compound, symmetry, case, theory, remark, result, experiment
NiIBr, -, "sheet, +2% biaxial strain in its plane", PBE, doubtful, electron affinity χ 4.60 eV, -
MnCo6Pt, P4/mmm, +1.5% biaxial strain in the (100) plane, LDA, -, net spin moment 1.05 Bohr magnetons per atom, -
Sn3STe2, P3m1, "P3m1 ordering, 17% unlike pairs", PET-OMAD-S (machine-learned potential), -, "highest Gamma-point phonon wavenumber of the calculated cell 196.7 cm⁻¹; E − E(P-3m1 order, 33% unlike pairs) 0.855 meV atom⁻¹", -
lonsdaleite silicon, -, -, Tersoff (force field), -, bulk modulus K 98 GPa, "Si (diamond, Fd-3m): bulk modulus = 99 GPa"
InGa2AlP4, Pm, under uniaxial strain of +1% in the [001] direction, LDA, -, harmonic average of the effective mass of holes over crystal directions 0.235 m_e, -
PbSiCTe, R3m, -, rVV10, -, lattice parameter a 3.894 Å; lattice constant c 25.00 Å; volumetric mass density 5.690 g/cc; average nearest-neighbor distance ⟨dNN⟩ 2.163 Å, -
Hg2OI, C2/c, -, PET-MAD-S 1.6+D3(BJ) (machine-learned potential), -, average volume per atom 25.3 Å³/atom, volume = 25.21 Å³/atom (diffraction)
In5P4As, I-4m2, "+1.5% biaxial strain in the (001) plane, other dimensions held", PBE, -, strain energy Es 4.597 meV atom⁻¹; mean in-plane stress σ∥ (positive = tensile) 1.772 GPa, -